{"formula": "Al₄GeO₈", "sg": "C2/m, No. 12", "case": "-1% axial strain in the [100] direction", "xc": "DFT-HSE06", "calculated smallest direct gap [eV]": 6.025}
{"formula": "NbPd", "sg": "Pmma, No. 51", "xc": "DFT-r2SCAN", "E_f [eV/atom]": -0.3}
{"formula": "Mn2CoGa", "sg": "F-43m", "case": "+1.2% biaxial strain in the (001) plane", "experiment": "unstrained Mn2CoGa (F-43m): saturation moment per atom = 0.525 μB (5 K, magnetometry)", "xc": "PBEsol+SOC", "magnetic moment [μ_B/atom]": 1.8}
{"formula": "NiAg₂Zn₃", "sg": "P4/mmm, No. 123", "xc": "SevenNet-0 (machine-learned potential)", "remark": "without LO-TO splitting", "highest optical phonon frequency at Γ [cm⁻¹]": 189}
{"formula": "orthorhombic SnSe", "sg": "Pnma, No. 62", "experiment": "band gap = 0.9 eV (approximate)", "xc": "DFT-HSE06", "calculated energy gap [eV]": 1.1}
{"formula": "Hf2VC", "sg": "P63/mmc", "xc": "r2SCAN+D3(BJ)", "magnetic moment [μ_B/atom]": 0.4}
{"formula": "Cu2BiAlOSe3", "sg": "P1", "xc": "DFT-r2SCAN", "ρ [g/cm^3]": 6.239, "mean nearest-neighbour distance [Å]": 2.174, "cell parameter a [Å]": 5.205, "cell parameter along the b axis [Å]": 5.631, "c [Å]": 6.548, "mean distance between the Bi site and its first-shell neighbors [Å]": 2.568}
{"formula": "Ni3Sn", "sg": "Pm-3m", "case": "on the lattice of Ni3Ga", "xc": "DFT-r2SCAN", "electronic DOS in a window of about ±0.2 eV centered on the Fermi energy [states/eV per atom]": 0.558, "Fermi velocity averaged over the Fermi surface [10⁵ m/s]": 1.781, "largest single-site spin moment (m_max) [μB]": 0.000}
{"formula": "Sr₆ZrO₈", "sg": "Fm-3m, No. 225", "case": "+1.5% axial strain in the [111] direction", "xc": "DFT-r2SCAN", "remark": "without LO-TO splitting", "highest optical phonon frequency at Γ [cm⁻¹]": 569}
{"formula": "Ni₅AlAs", "sg": "P4/mmm, No. 123", "xc": "LAK", "electronic DOS in a window of about ±0.2 eV centered on the Fermi energy [states/eV per atom]": 0.209}
{"formula": "BaSr3Zn2", "sg": "P4mm", "case": "-1% uniaxial strain along [001]", "xc": "r2SCAN+SOC", "volume per atom [Å^3/atom]": 39}
{"formula": "Sr2PbSnO6", "sg": "P21/c", "case": "at 12 GPa", "xc": "DFT-HSE06", "remark": "without LO-TO splitting", "highest optical phonon frequency at Γ [cm⁻¹]": 776}